With SevenNet-0 (machine-learned potential), we obtain for ordered In₀.₅Ga₁.₅O₃ (Cm) (+2.25% uniaxial strain along [010]) a V/N of 12.0 Å^3/atom.
Calculations on ordered BaZr₀.₅Ti₀.₅O₃ (Amm2) with DFT-PBEsol yield a V/N of 13.8 Å^3/atom.
With DFT-PBEsol, we obtain for Hg₆SeTe₅ (Cmmm) a V/N of 26.5 Å^3/atom.
With DFT-PBEsol, we obtain for K₄O₄Pb (P1̄) a V/N of 20.5 Å^3/atom. Measurements on it find a volume of 20.79 Å³/atom (diffraction).